DFT results

Task: estimate the B3LYP result for C14 YOs₂.
Answer: site-resolved spin magnetic moment of Os 0.26 Bohr magnetons

Task: estimate the r²SCAN+D3 result for OsO₂ (space group P4₂/mnm, no. 136).
Answer: site-resolved spin magnetic moment of Os 0.00 Bohr magnetons

Task: estimate the r²SCANh result for beta-pyrochlore KOs₂O₆.
Answer: site-resolved spin magnetic moment of Os 0.88 Bohr magnetons

Task: estimate the r²SCANh result for NaOsO3 (space group Pnma).
Answer: site-resolved spin magnetic moment of Os 1.19 Bohr magnetons
As measured, NaOsO3 (Pnma) has an ordered moment of 1 μB (for Os, by neutrons and x-rays).

Task: estimate the HSE06+D3 result for LiCa₃OsO₆ (space group R3̄c, no. 167).
Answer: site-resolved spin magnetic moment of Os 1.36 Bohr magnetons
In experiments on LiCa3OsO6 (R-3c), the ordered moment is 2.2 μB (for Os, neutron powder diffraction).

Q: What does HSEsol give for CsOs2O6 (space group Fd-3m)?
A: The site-resolved spin magnetic moment of Os is 1.00 Bohr magnetons.